Simulation summary

| compound | space group | case | method | remark | result | measured |
|---|---|---|---|---|---|---|
| rhombohedral CaCd2ZnSe4 | R3m, no. 160 | - | hybrid DFT (HSE06) | - | cell volume per atom 29 Å³/atom | - |
| hexagonal K2AgAuTe2 | P-6m2, no. 187 | - | MACE-MPA-0 (machine-learned potential) | - | bulk modulus B0 23 GPa | - |
| orthorhombic Y2Pt2Sn | Immm, no. 71 | - | r2SCAN+rVV10 | - | cell volume per atom 22 Å³/atom | - |
| SrSnV2O8 | P-3m1 | -1.5% biaxial strain in the (11-20) plane | HSE06+BSE | - | binding energy Eb of the lowest-energy direct exciton 1.745 eV; energy of the lowest optically active exciton 3.812 eV; index of refraction n at a wavelength of 589 nm accounting for electron-hole attraction 1.961 | - |
| tetragonal ScCoSi | P4/nmm, no. 129 | - | PET-OMat-S (machine-learned potential) | - | Hill shear modulus 72.03 GPa; Hill Young's modulus EH 180.6 GPa; c11 213.3 GPa; c12 80.23 GPa; c13 79.65 GPa; c33 194.4 GPa | - |
| hexagonal MgTi | P-6m2, no. 187 | - | optB88-vdW | - | average DOS within approximately ±0.2 eV of the Fermi level 0.812 states/eV per atom | - |
| tetragonal SrMn2C2 | I4/mmm, no. 139 | - | SCAN | - | average DOS within approximately ±0.2 eV of the Fermi level 0.337 states/eV per atom; electron spin polarization in an energy window around EF -41.76 %; maximum local spin moment 2.121 μ_B | - |
| tetragonal CeNI | P4/nmm, no. 129 | - | r2SCAN+D3(BJ) | - | calculated density 6.337 g/cc; avg. NN distance rNN 2.665 Å; lattice parameter along the a axis 3.997 Å; c 9.220 Å; average distance from the Ce site to its 4 nearest neighbors 2.285 Å | - |
| GaAlPN | P-4m2 | - | DFT (PBEsol) | - | heat of formation -0.5 eV per atom | - |
| PbSnSSe | R3m | - | PBE0-1/3 | - | calculated energy gap 1.0 eV | - |
| Y3InZn2 | P4/mmm | - | DFT (r2SCAN) | - | calculated energy gap 0.0 eV | - |
| RbCdP | P63/mmc | - | vdW-DF3-opt1 | - | c33 37.95 GPa; c44 15.49 GPa; ν (Hill average) 0.233; longitudinal wave velocity of the polycrystalline aggregate 3.780 km/s; transverse elastic wave velocity in the polycrystal 2.230 km/s; elastic-constant Debye temperature TD 238.8 K | - |
| monoclinic VAu | P21/m, no. 11 | - | DFT (r2SCAN) | - | lattice parameter along the a axis 2.741 Å; lattice parameter b 2.781 Å; c 8.151 Å; calculated density 13.27 g/cc; avg. NN distance rNN 2.610 Å; ∠(a, c) of the conventional cell 93.04 deg | - |
| cubic CdSnF6 | Fm-3m, no. 225 | at 16 GPa | HISS | - | calculated energy gap 7.2 eV | - |
| monoclinic Ca2AlGaTa2O10 | C2, no. 5 | - | WC | - | harmonic average of the effective mass of holes over crystal directions 2.374 m_e | - |
| orthorhombic BaCu2VS4 | I222, no. 23 | - | DFT (PBEsol) | - | cell volume per atom 21 Å³/atom | - |
| Zr3Rh2PdAl3 | P-62m | - | DFT (PBEsol) | - | lattice parameter along the a axis 7.169 Å; c 3.433 Å; calculated density 7.246 g/cc; avg. NN distance rNN 2.650 Å | - |
| orthorhombic iron monoaluminide | Imma, no. 74 | at 4 GPa | TPSS | doubtful: the cells may differ in a second way, such as a distortion that only some of them made, so their differences needn't come from the stated change | magnetic moment per atom 0.8 Bohr magnetons per atom | - |
| wolframite-type scandium tantalate | - | - | DFT (PBEsol) | - | heat of formation -3.3 eV per atom | - |
| TiCo2Al3 | P4/mmm | - | OFR2 | - | average DOS within approximately ±0.4 eV of the Fermi level 0.580 states/eV per atom | - |
| hexagonal TaMoPt6 | P-6m2, no. 187 | - | SevenNet-0 (machine-learned potential) | - | Hill shear modulus 45.72 GPa; Hill Young's modulus EH 129.0 GPa; c11 295.1 GPa; c12 209.1 GPa; c13 208.7 GPa; c33 318.3 GPa | - |
| cinnabar (mercury sulfide) | - | +3% biaxial strain in the (0001) plane | r2SCAN+D3(BJ) | doubtful: two programs disagree under rev-vdW-DF2 | lattice parameter along the a axis 4.310 Å | unstrained HgS (cinnabar, P3121): a = 4.149, c = 9.495 Å (298 K, X-ray diffraction) |
| ZrMoGeS6 | P3m1 | - | TPSS | doubtful: it includes the strain energy of another functional's geometry | heat of formation -0.7 eV per atom | - |
| cubic TiFe2Ga | Fm-3m, no. 225 | - | DFT (PBEsol) | - | calculated density 8.008 g/cc; avg. NN distance rNN 2.490 Å; lattice parameter along the a axis 5.751 Å; average distance from the Ti site to its 8 nearest neighbors 2.490 Å | a = 5.854 Å (diffraction) |
| trigonal Ag3O | P-31m, no. 162 | - | DFT (r2SCAN) | - | lattice parameter along the a axis 5.323 Å; c 4.969 Å; calculated density 9.248 g/cc; avg. NN distance rNN 2.302 Å | a = 5.318, c = 4.951 Å |
| orthorhombic Ba2SrCaTe4 | Cmmm, no. 65 | - | DFT (r2SCAN) | - | heat of formation -2.0 eV per atom | - |
| tetragonal Ta3W2Nb | P4/mmm, no. 123 | - | DFT (r2SCAN) | - | average DOS within approximately ±0.2 eV of the Fermi level 0.932 states/eV per atom; intraband plasma frequency ωp (isotropic average) 6.903 eV; Drude ħω_p (ab-plane component) 7.597 eV; Drude ħω_p (c-axis component) 5.245 eV; ρ × λ (directional average) 6.406 10⁻¹⁶ Ω m²; resistivity–mean free path product in the basal plane 5.224 10⁻¹⁶ Ω m² | - |
| infinite-layer CaCuO2 | - | +1.6% biaxial strain in the (110) plane, other dimensions held | MS2 | - | average DOS within approximately ±0.2 eV of the Fermi level 0.175 states/eV per atom; average Fermi velocity 6.809 10⁵ m/s; energy relative to the unstrained structure 5.577 meV/atom; direction-averaged in-plane stress σip (positive for tension) 4.867 GPa | - |
| rhombohedral Sc4Al3N7 | R-3m, no. 166 | - | DFT (PBEsol) | - | minimum optical phonon frequency ω_min at the Γ point (imaginary modes negative) 108.5 cm⁻¹; orientation-averaged phonon thermal conductivity at room temperature 19.20 W/(m·K); 300 K lattice thermal conductivity (LTC) transverse to the c axis 19.67 W/(m·K); lattice contribution to the c-axis thermal conductivity at room temperature 18.25 W/(m·K); lattice thermal conductivity (κxx + κyy + κzz)/3 at room temperature with one isotope per element 19.20 W/(m·K) | - |
| KNbO3 | Amm2 | -2.4% biaxial strain in the (001) plane | DFT (r2SCAN) | - | minimum optical phonon frequency ω_min at the Γ point (imaginary modes negative) 184.4 cm⁻¹; ⟨ε∞⟩ 4.821; mean long-wavelength refractive index 2.196 | unstrained KNbO3 (Amm2): electronic permittivity 4.69, refractive index 2.33 (at 633 nm) |
| orthorhombic Y3GaO6 | Cmc21, no. 36 | - | DFT (r2SCAN) | without LO-TO splitting | top zone-centre optical mode 676 cm⁻¹ | - |
| Al2InGaAsSb3 | Amm2 | - | DFT-LDA | - | bulk modulus B0 55 GPa | - |